Simulation summary

SbVTe4, sheet; GGA-PBEsol; average DOS within approximately ±0.2 eV of the Fermi level: 0.530 states/eV per atom; near-EF spin polarization: 39.86 %; maximum spin magnetic moment on a single atom: 1.201 μB
CdTeMoO6 (P-421m), +1% biaxial strain in the (001) plane; PET-MAD-S 1.6+D3(BJ) (machine-learned potential); volume: 14 Å^3/atom; vs experimental value: unstrained CdTeMoO6 (P-421m): volume 14.07 Å³/atom (293 K, diffraction)